Calculated properties

crystal; symmetry; system; theory; remark; result; measured
CsAuS; No. 63; -; DFT (PBEsol); -; "Hill-averaged shear modulus G_H 6.27 GPa; polycrystalline Young's modulus (Hill) 16.41 GPa; ν (Hill average) 0.309; polycrystalline longitudinal sound velocity 1.919 km s⁻¹; shear sound speed (polycrystalline) 1.009 km s⁻¹"; -
CaRh₂O₆; No. 162; -; SevenNet-0 (machine-learned potential); -; "Hill-averaged shear modulus G_H 26.07 GPa; polycrystalline Young's modulus (Hill) 70.89 GPa; stiffness matrix element C11 150.4 GPa; stiffness matrix element C12 102.2 GPa; stiffness matrix element C13 62.28 GPa; stiffness matrix element C33 79.04 GPa"; -
ZrMo₇; No. 123; -; PET-MAD-S 1.6 (machine-learned potential); -; "Hill-averaged shear modulus G_H 84.39 GPa; polycrystalline Young's modulus (Hill) 217.7 GPa; stiffness matrix element C11 284.9 GPa; stiffness matrix element C12 142.3 GPa; stiffness matrix element C13 96.97 GPa; stiffness matrix element C33 310.6 GPa"; -
ZrNb₂WC₄; No. 160; -; PET-OMAD-S (machine-learned potential); -; "Hill-averaged shear modulus G_H 146.4 GPa; polycrystalline Young's modulus (Hill) 373.4 GPa; stiffness matrix element C11 461.3 GPa; stiffness matrix element C12 165.0 GPa; stiffness matrix element C13 204.2 GPa; stiffness matrix element C33 422.4 GPa"; -
Ir₂Pt₂Cu₃; No. 12; -; PET-OMat-S (machine-learned potential); -; "Hill-averaged shear modulus G_H 76.22 GPa; polycrystalline Young's modulus (Hill) 203.5 GPa; ν (Hill average) 0.335; polycrystalline longitudinal sound velocity 4.319 km s⁻¹; shear sound speed (polycrystalline) 2.151 km s⁻¹; Debye temperature derived from elastic moduli 298.8 K"; -
HfN; No. 194; P63/mmc before relaxation; MACE-MPA-0 (machine-learned potential); -; "Hill-averaged shear modulus G_H 147.3 GPa; polycrystalline Young's modulus (Hill) 374.0 GPa; stiffness matrix element C11 478.3 GPa; stiffness matrix element C12 166.5 GPa; stiffness matrix element C13 153.8 GPa; stiffness matrix element C33 534.2 GPa"; "HfN (Fm-3m): shear modulus = 141 GPa (isotropic average); HfN (rock salt, Fm-3m): Young's modulus = 498 GPa (orientation average from single-crystal elastic constants)"
SrZn₂PbTe₄; No. 10; -; DFT (PBEsol); -; "Hill-averaged shear modulus G_H 15.40 GPa; polycrystalline Young's modulus (Hill) 41.71 GPa; ν (Hill average) 0.354; polycrystalline longitudinal sound velocity 3.162 km s⁻¹; shear sound speed (polycrystalline) 1.502 km s⁻¹; Debye temperature derived from elastic moduli 164.8 K"; -
NbP; No. 109; -; DFT (r2SCAN); -; "Hill-averaged shear modulus G_H 114.0 GPa; polycrystalline Young's modulus (Hill) 286.2 GPa; stiffness matrix element C11 343.3 GPa; stiffness matrix element C12 152.3 GPa; stiffness matrix element C13 125.8 GPa; stiffness matrix element C33 277.8 GPa"; C11 = 350 GPa (tetragonal non-centrosymmetric, single crystal, 77 K, ultrasound pulse-echo), C33 = 270 GPa (tetragonal non-centrosymmetric, single crystal, 77 K, ultrasound pulse-echo)
KUF₆; No. 148; -; SevenNet-0 (machine-learned potential); -; "Hill-averaged shear modulus G_H 3.36 GPa; polycrystalline Young's modulus (Hill) 9.34 GPa; stiffness matrix element C11 24.73 GPa; stiffness matrix element C12 15.10 GPa; stiffness matrix element C13 6.42 GPa; stiffness matrix element C33 25.11 GPa"; -
Hf₃NbCN₃; No. 38; -; PET-OMat-S (machine-learned potential); -; "Hill-averaged shear modulus G_H 146.3 GPa; polycrystalline Young's modulus (Hill) 368.0 GPa; ν (Hill average) 0.258; polycrystalline longitudinal sound velocity 6.094 km s⁻¹; shear sound speed (polycrystalline) 3.480 km s⁻¹; Debye temperature derived from elastic moduli 506.8 K"; -
Ti2Ag2CoCuAl2; P-4m2; -; DFT (r2SCAN); doubtful; "Hill-averaged shear modulus G_H 40.34 GPa; polycrystalline Young's modulus (Hill) 110.2 GPa; stiffness matrix element C11 236.4 GPa; stiffness matrix element C12 53.82 GPa; stiffness matrix element C13 123.2 GPa; stiffness matrix element C33 161.5 GPa"; -
Ga3PBiSb; P3m1; -; PET-OMat-S (machine-learned potential); -; "Hill-averaged shear modulus G_H 25.73 GPa; polycrystalline Young's modulus (Hill) 64.97 GPa; stiffness matrix element C11 82.05 GPa; stiffness matrix element C12 30.02 GPa; stiffness matrix element C13 22.91 GPa; stiffness matrix element C33 95.29 GPa"; -
Sr₂In; No. 189; -; hybrid DFT (HSE06); -; "Hill-averaged shear modulus G_H 13.31 GPa; polycrystalline Young's modulus (Hill) 33.17 GPa; stiffness matrix element C11 40.57 GPa; stiffness matrix element C12 14.61 GPa; stiffness matrix element C13 15.36 GPa; stiffness matrix element C33 27.57 GPa"; -
KErS₂; No. 194; -; PET-OMat-S (machine-learned potential); -; "Hill-averaged shear modulus G_H 27.66 GPa; polycrystalline Young's modulus (Hill) 68.41 GPa; stiffness matrix element C11 89.61 GPa; stiffness matrix element C12 26.49 GPa; stiffness matrix element C13 21.36 GPa; stiffness matrix element C33 74.23 GPa"; -
Na₂PdI₆; No. 148; -; PET-MAD-S 1.6+D3(BJ) (machine-learned potential); -; "Hill-averaged shear modulus G_H 7.86 GPa; polycrystalline Young's modulus (Hill) 20.48 GPa; stiffness matrix element C11 31.08 GPa; stiffness matrix element C12 13.27 GPa; stiffness matrix element C13 11.82 GPa; stiffness matrix element C33 22.60 GPa"; -
CuInSnSe₄; No. 74; -; PET-OMat-S (machine-learned potential); -; "Hill-averaged shear modulus G_H 21.66 GPa; polycrystalline Young's modulus (Hill) 57.55 GPa; ν (Hill average) 0.329; polycrystalline longitudinal sound velocity 3.817 km s⁻¹; shear sound speed (polycrystalline) 1.928 km s⁻¹; Debye temperature derived from elastic moduli 220.2 K"; -